Computed values

PET-MAD-S 1.6 (machine-learned potential) predicts that ordered CaGe0.5Si0.5 [Amm2] has a bulk modulus K of 48 GPa. LDA predicts that MgLi2GeS2Se2 [C2] has an atomic volume of 21.2 Å³/atom. PBEsol gives SnGaZn4Y6 [C2/m] a bulk modulus K of 69 GPa. PBEsol gives In2Mg [R32] a phonon-limited in-plane resistivity ρ_ab at 300 K of 10.83 μΩ-cm, a ρ_c (phonon-limited, 300 K) of 10.49 μΩ-cm, an electron-phonon coupling constant λ of 0.784 and a conduction-electron mean free path at 300 K of 8.212 nm. LDA predicts that Y6Pd2LiAg3 [I4mm] has an average DOS within approximately ±0.4 eV of the Fermi level of 0.773 states/eV per atom. PBEsol gives VZr2Ta2N5 [P-6m2] an average DOS within approximately ±0.2 eV of the Fermi level of 0.399 states/eV per atom, a Voigt–Reuss–Hill shear modulus of 188.3 GPa, a Hill-averaged Young's modulus of 466.7 GPa, a single-crystal elastic constant C11 of 537.1 GPa, a single-crystal elastic constant C12 of 184.4 GPa and a single-crystal elastic constant C13 of 122.1 GPa. LDA gives PtRuZrSc [F-43m] (biaxial ε_∥ = +2%, (001) plane) an average DOS within approximately ±0.2 eV of the Fermi level of 0.628 states/eV per atom, a ⟨v_F⟩ of 4.915 10⁵ m/s and a mean in-plane normal stress in the tension-positive convention of 1.641 GPa. HSE06 predicts that GeSi3C3Sn [R3m] has an average DOS within approximately ±0.2 eV of the Fermi level of 0.097 states/eV per atom. r2SCAN+D3(BJ)-ATM predicts that Sr6AsN [C2/m] (-2% axial strain in the [100] direction) has an average DOS within approximately ±0.2 eV of the Fermi level of 0.765 states/eV per atom, an energy difference ΔE with respect to the unstrained lattice of 1.762 meV per atom and a longitudinal stress in uniaxial tension (+) or compression (−) of -0.646 GPa. r2SCAN predicts that Cu3Sn4 [C2/m] (+2.25% shear strain between [100] and [010]) has an average DOS within approximately ±0.2 eV of the Fermi level of 0.341 states/eV per atom, an energy difference ΔE with respect to the unstrained lattice of 1.076 meV per atom and a shear stress of 0.743 GPa. PBEsol predicts that ordered Au2Sn0.5Si0.5Bi2 [Pm] has a formation enthalpy of 0.02 eV atom⁻¹. HISS+SOC gives ZnP2 [P63/mmc] (remark: without LO-TO splitting) a highest phonon wavenumber at q = 0 (without LO–TO splitting) of 429 cm^-1. r2SCAN gives Au2BeI3Br [Cm] (remark: doubtful: this method may have relaxed the cell to another structure than the given one) a calculated E_gap of 1.73 eV. HSE06 predicts that Cu3Rh2IrMg6 [C2/m] (under an applied pressure of 3 GPa) has an average DOS within approximately ±0.4 eV of the Fermi level of 0.263 states/eV per atom. PBEsol predicts that Ca2AuNi2 [Immm] has a bulk modulus K of 80 GPa. As measured, SnI2 (C2/m) has an optical gap of 2.57 eV (the direct exciton band, at 13 K, by polarised reflectivity, on a single crystal). evGW0@r2SCAN gives SnI2 [R-3m] a calculated E_gap of 2.72 eV.